compound; space group; system; functional; remark; result; observed
γ′-Co3Al; -; -; optB88-vdW; -; magnetic moment 0.95 Bohr magnetons per atom; -
Ti3Pt; Pm-3n; -1% biaxial strain in the (111) plane; HSE06; -; volume per atom 15.6 Å3/atom; unstrained Ti3Pt (Pm-3n): volume 15.91 Å³/atom (diffraction)
Sc2NiAl; P4/mmm; -; vdW-DF2; -; formation energy per atom -0.53 eV/atom; -
PbHg2ZnTe4; P-4m2; -; r2SCAN+rVV10+SOC; -; formation energy per atom -0.21 eV/atom; -
CuTe; P42/mnm; -; MS-B86bl; -; volume per atom 24.9 Å3/atom; CuTe (Pmmn): volume 21.37 Å³/atom (diffraction)
ordered Sn0.5Ge0.125Si0.375; R3m; +2.25% shear strain between [1-100] and [0001]; r2SCAN; -; "mean nearest-neighbour distance 2.558 Å; shortest center-to-vertex distance in the Sn coordination polyhedron 2.599 Å; longest Sn bond length in the first coordination shell 2.789 Å"; -
Pd2Ni2GeSi; P4mm; -; PET-OMat-S (machine-learned potential); -; volume per atom 13.3 Å3/atom; -
YCuZnAl2; I4mm; -; SCAN; doubtful: it includes the strain energy of another functional's geometry; formation energy per atom -0.54 eV/atom; -